crystal & symmetry & system & method & result & expt. \\
\hline
cubic boron antimonide & - & (110) slab, 5.6 Å film & PET-MAD-S 1.6 (machine-learned potential) & surface energy σ 1.3 J/m^2 & - \\
ordered W$_{0.5}$Mo$_{0.5}$Se$_2$ & P$\bar{6}$m2, No. 187 & point defect Sb$_\text{Mo}$, 1 in 4 & RPBE & theoretical maximum gap around the Fermi energy 0.325 eV; theoretical electronic gap between occupied and empty levels 0.000 eV & W0.5Mo0.5Se2 (monolayer, P63/mmc): optical gap 1.65 eV (monolayer, 12 K, photoluminescence) \\